Within PBE0, Sn5O6 (tin oxide) in P21/c (+1.2% axial strain in the [001] direction) is found to have a theoretical lowest direct bandgap of 3.215 eV. Within WC, InGaSc2N4 in P-42m (on the lattice of InGaAl2N4) is found to have a theoretical lowest direct bandgap of 2.421 eV. Within HSEsol, CuF2 in Pbca is found to have a theoretical lowest direct bandgap of 4.822 eV and a largest single-site spin moment (m_max) of 0.806 μB. Measurements on CuF2 (monoclinic distorted rutile, P21/c) find an ordered moment of 0.75 μB (for Cu, neutron powder diffraction). Within DFT (PBE), Ba3HfZr2O9 (barium hafnium zirconium oxide) in Cmmm is found to have a theoretical lowest direct bandgap of 3.474 eV.